Calculations on CoRh2O4 in Fd-3m with r2SCAN+U yield a site magnetic moment (max.) of 2.48 Bohr magnetons, a magnetisation μ0M of 0.00 T and an E(lowest non-FM order) − E(FM) of -6 meV per magnetic atom. In experiments on CoRh2O4 (Fd-3m), the ordered moment is 3.11 μB (for Co, at 4 K, by neutron diffraction, on a powder).

Calculations on MgCo7Pd24 in Pm-3m, no. 221 with r2SCAN yield a site magnetic moment (max.) of 2.31 Bohr magnetons, a magnetisation μ0M of 0.57 T, an absolute value of the spin polarization at EF of 66 % and an E(lowest non-FM order) − E(FM) of 21 meV per magnetic atom.

With r2SCAN, we obtain for FeAl15Ge16O48 in P312, no. 149 (remark: the magnetic order is undecided) a site magnetic moment (max.) of 3.92 Bohr magnetons, a magnetisation μ0M of 0.06 T and an E(lowest non-FM order) − E(FM) of 0.0 meV per magnetic atom.

With r2SCAN, we obtain for Y4N3 in R-3m, no. 166 (remark: the magnetic order is undecided) a site magnetic moment (max.) of 0.10 Bohr magnetons, a magnetisation μ0M of 0.02 T and an absolute value of the spin polarization at EF of 7 %.

With r2SCAN, we obtain for Sr6NbO8 in Fm-3m, no. 225 a site magnetic moment (max.) of 0.42 Bohr magnetons, a magnetisation μ0M of 0.00 T and an E(lowest non-FM order) − E(FM) of -10 meV per magnetic atom.

Calculations on Sr4AlSn5O16 in Cm, no. 8 with r2SCAN (remark: the magnetic order is undecided) yield a site magnetic moment (max.) of 0.42 Bohr magnetons, a magnetisation μ0M of 0.03 T and an E(lowest non-FM order) − E(FM) of 0.0 meV per magnetic atom.

With r2SCAN+U, we obtain for Mg7PtMo16O32 in P1, no. 1 a site magnetic moment (max.) of 1.75 Bohr magnetons and a magnetisation μ0M of 0.00 T.

With r2SCAN, we obtain for L10 VIr in P4/mmm, no. 123 a site magnetic moment (max.) of 0.68 Bohr magnetons, a magnetisation μ0M of 0.00 T, an absolute value of the spin polarization at EF of 0.00 % and an E(lowest non-FM order) − E(FM) of -14 meV per magnetic atom.

Calculations on BaScO3 in Pm-3m, no. 221 with r2SCAN yield a site magnetic moment (max.) of 0.34 Bohr magnetons, a magnetisation μ0M of 0.16 T, an absolute value of the spin polarization at EF of 100 % and an E(lowest non-FM order) − E(FM) of 24 meV per magnetic atom.

Calculations on Fe2Co2Al7 in R-3m with r2SCAN yield a site magnetic moment (max.) of 2.06 Bohr magnetons, a magnetisation μ0M of 0.00 T, an absolute value of the spin polarization at EF of 0.00 % and an E(lowest non-FM order) − E(FM) of -17 meV per magnetic atom.

With r2SCAN, we obtain for CuZnF5 in P21/c, no. 14 a site magnetic moment (max.) of 1.17 Bohr magnetons, a magnetisation μ0M of 0.00 T and an E(lowest non-FM order) − E(FM) of -74 meV per magnetic atom.

Calculations on Mn3C2 in R-3c with r2SCAN yield a site magnetic moment (max.) of 2.22 Bohr magnetons, a magnetisation μ0M of 1.65 T, an absolute value of the spin polarization at EF of 28 % and an E(lowest non-FM order) − E(FM) of 78 meV per magnetic atom.

With r2SCAN, we obtain for Ti5Ga3Al in P63/mcm, no. 193 (remark: the magnetic order is undecided) a site magnetic moment (max.) of 0.52 Bohr magnetons, a magnetisation μ0M of 0.00 T, an absolute value of the spin polarization at EF of 0.00 % and an E(lowest non-FM order) − E(FM) of -3 meV per magnetic atom.

Calculations on Y2MnCo2 in Cmce, no. 64 with r2SCAN yield a site magnetic moment (max.) of 3.60 Bohr magnetons, a magnetisation μ0M of 0.67 T, an absolute value of the spin polarization at EF of 33 % and an E(lowest non-FM order) − E(FM) of 23 meV per magnetic atom.

Calculations on Ta2MnFe3 in P63/mmc, no. 194 with r2SCAN yield a site magnetic moment (max.) of 2.60 Bohr magnetons, a magnetisation μ0M of 0.30 T, an absolute value of the spin polarization at EF of 1 % and an E(lowest non-FM order) − E(FM) of -25 meV per magnetic atom.

With r2SCAN, we obtain for Li2ScIn2 in I4/mmm, no. 139 (remark: the magnetic order is undecided) a site magnetic moment (max.) of 0.31 Bohr magnetons, a magnetisation μ0M of 0.00 T, an absolute value of the spin polarization at EF of 0.00 % and an E(lowest non-FM order) − E(FM) of -1 meV per magnetic atom.